We ran r2SCAN meta-GGA on BaRu₂O₆ (barium ruthenium oxide) in P3̄1m, #162 and found that its volume is 14.9 Å³/atom.

When Mn2GeO4 in Pnma is calculated with r²SCAN+U, the volume is 12.2 Å³/atom.

We ran r2SCAN meta-GGA on a random mixed crystal of Fe₀.₂₅Nb₁.₇₅O₅ in C2/c, #15 and found that its volume is 11.7 Å³/atom.

We ran r2SCAN meta-GGA on MgZn7O8 in P3m1 and found that its volume is 11.8 Å³/atom.

We ran r2SCAN meta-GGA on Bi2O2(SeO4) in Ccce and found that its volume is 13.9 Å³/atom.

In experiments on MnPd3 (I4/mmm), the volume is 14.83 Å³/atom (diffraction). We ran r2SCAN meta-GGA on ZrAl3-type MnPd₃ and found that its volume is 14.9 Å³/atom.

We ran r²SCAN+U+rVV10 on Mg₃CoCl₈ (magnesium cobalt chloride) in R3̄m, #166 and found that its volume is 21.8 Å³/atom.

When a random mixed crystal of Rh₀.₇₆₇Ru₀.₂₃₃Al in Pm3̄m, #221 is calculated with r2SCAN meta-GGA, the volume is 13.2 Å³/atom.